compound; symmetry; case; functional; remark; result; lab value
monoclinic RuCo3Si8; No. 12; under an applied pressure of 3 GPa; AM05; -; computed band gap 0.00 eV; -
orthorhombic HfTa2NbN4; No. 65; -; PBE; -; formation energy -1.13 eV/atom; -
orthorhombic ZrTi3O8; No. 21; uniaxial strain ∥ [010]: +1.5%, transverse dimensions constant; r2SCANh; -; computed smallest direct gap 3.486 eV; -
tetragonal Li3Ag2; No. 123; -; PBEsol; -; volume 15.7 Å³/atom; -
indium(II) telluride (InTe); -; 2D sheet; SevenNet-0 (machine-learned potential); without LO-TO splitting; highest zone-center phonon 194 cm-1; -
HfPtSSe3; -; sheet; HSE06; doubtful; ionization potential 5.96 eV; -
hexagonal CdIn2SiO6; No. 187; -; PBE+D3(BJ); -; volume 13.0 Å³/atom; -
rhombohedral SnZrS3; No. 160; -; PBEsol; -; computed smallest direct gap 1.392 eV; SnZrS3 (Pnma): band gap = 1.16 eV (powder, optical measurement)
rhombohedral ErNbC2; No. 166; -; MACE-MPA-0 (machine-learned potential); -; elastic constant C44 138.3 GPa; -
B2 cobalt monoaluminide; No. 221; -; LDA; -; "density of states within about 0.2 eV of the Fermi level 0.394 states/eV per atom; mean Fermi velocity 3.389 10⁵ m/s; shear modulus (Hill average) 126.3 GPa; Young's modulus (Hill average) 315.0 GPa; elastic constant C11 323.9 GPa; elastic constant C12 149.2 GPa"; Young's modulus = 294 GPa (B2)
AlN; F-43m; at 3 GPa; B3LYP; -; computed band gap 5.25 eV; AlN (zinc blende, F-43m) at ambient pressure: band gap = 5.34 eV (indirect)
orthorhombic SnBi; No. 64; -; PBE; -; formation energy 0.05 eV/atom; -